| formula | space group | case | method | remark | result | experiment |
|---|---|---|---|---|---|---|
| Zr2CoAu3 | No. 99 | - | PBEsol | - | magnetic moment per atom 0.1 μ_B/atom | - |
| Pb3Zn2S5 | R3m | - | r2SCAN+rVV10 | - | mean atomic volume 24 Å3/atom | - |
| NbW3S7Se | No. 156 | - | GFN1-xTB (tight binding) | without LO-TO splitting | highest optical phonon frequency at Γ 448 cm-1 | - |
| alpha-nickel molybdate | - | (001) plane strained biaxially by +2.4% | r2SCAN | - | mean atomic volume 12 Å3/atom | - |
| SnGe5 | No. 11 | (001) plane strained biaxially by +0.5% | PBEsol | - | mean atomic volume 25 Å3/atom | - |
| Co2NiAl | No. 225 | +1.6% uniaxial deformation along [111], cell otherwise fixed | BEEF-vdW | - | calculated band gap 0.0 eV | - |
| Th4N2Bi2SO | No. 21 | (100) plane strained biaxially by +1.5% | r2SCAN | - | strain energy Es 5.011 meV per atom; average in-plane stress (σxx + σyy)/2 (tensile > 0) 2.345 GPa | - |
| Fe2WCSn | No. 123 | (001) plane strained biaxially by +2% | r2SCAN+rVV10 | - | mean atomic volume 13 Å3/atom | - |
| NiAs-type IrSn | No. 194 | (11-20) plane strained biaxially by +1.5% | r2SCAN | - | mean atomic volume 20 Å3/atom | unstrained IrSn (P63/mmc): volume = 19.05 Å³/atom (diffraction) |
| HfTi3SiC2 | No. 63 | - | r2SCAN+SOC | - | formation energy -0.9 eV per atom | - |
| LaFeSi | No. 129 | (100) plane strained biaxially by +1.5% | PBEsol | - | density of states within about 0.2 eV of the Fermi energy 0.920 states/eV per atom; strain energy Es 3.428 meV per atom; average in-plane stress (σxx + σyy)/2 (tensile > 0) 1.839 GPa | - |
| yttrium tantalate (YTaO4) | No. 115 | at 2.5 GPa | PBEsol | - | mean atomic volume 11 Å3/atom | YTaO4 (P2/c) at ambient pressure: volume = 12.25 Å³/atom (diffraction) |
| monoclinic scandium oxyfluoride | - | under biaxial strain of +2% in the (001) plane, other dimensions fixed | r2SCAN | - | mean nearest-neighbour (NN) spacing 2.123 Å; minimum first-shell distance around F 2.166 Å; first-shell F bond distance (max.) 2.288 Å | - |
| YHfPt6 | No. 65 | atomic ordering with Cmmm symmetry | PBEsol | - | formation energy -1.1 eV per atom | - |
| AgZnPS2O2 | C2 | - | HSE06 | - | effective mass of electrons 0.33 m₀ | - |
| Al2TeO6 | No. 162 | (11-20) plane strained biaxially by +3% | r2SCAN | - | strain energy Es 24.29 meV per atom; average in-plane stress (σxx + σyy)/2 (tensile > 0) 13.69 GPa | - |